{"formula": "Sn2CdGeO4", "sg": "Cm", "xc": "rev-vdW-DF2", "E_form [eV atom⁻¹]": -1.20}
{"formula": "Zn2SnCaO4", "sg": "C2/m", "xc": "LDA", "remark": "doubtful: it includes the strain energy of another functional's geometry", "E_form [eV atom⁻¹]": -1.88}
{"formula": "Ni9Ga3C", "sg": "P4/mmm", "xc": "PET-OMat-S (machine-learned potential)", "E_form [eV atom⁻¹]": -0.23}
{"formula": "NiCr3B2C", "sg": "Cmcm", "xc": "PBE", "E_form [eV atom⁻¹]": -0.21}
{"formula": "Ag3Sb", "sg": "Pmm2", "xc": "MACE-MPA-0 (machine-learned potential)", "E_form [eV atom⁻¹]": 0.06, "measured": "formation enthalpy = -0.5199 kJ/mol (powder, EMF)"}
{"formula": "ordered SbTe0.5Se0.5", "sg": "P3m1", "xc": "optB88-vdW", "E_form [eV atom⁻¹]": -0.15}
{"formula": "ordered Ta0.5Nb0.5Ru3", "sg": "P4/mmm", "xc": "LDA", "E_form [eV atom⁻¹]": -0.15}
{"formula": "antifluorite Mg2Ge", "sg": "Fm-3m", "xc": "PET-OMAD-S (machine-learned potential)", "E_form [eV atom⁻¹]": -0.29, "measured": "formation enthalpy = -114 kJ/mol"}
{"formula": "SnNiAg2", "sg": "Pm", "xc": "PBE", "E_form [eV atom⁻¹]": 0.03}
{"formula": "Nb3Ta3AsP5", "sg": "Cm", "xc": "PBE", "remark": "doubtful: it includes the strain energy of another functional's geometry", "E_form [eV atom⁻¹]": -0.94}
{"formula": "TiHfPb2O6", "sg": "P4/mmm", "case": "starting symmetry: Pmmm", "xc": "r2SCAN", "E_form [eV atom⁻¹]": -2.68}
{"formula": "Zn2TiSiO6", "sg": "P4/mmm", "xc": "SevenNet-l3i5 (machine-learned potential)", "E_form [eV atom⁻¹]": -1.83}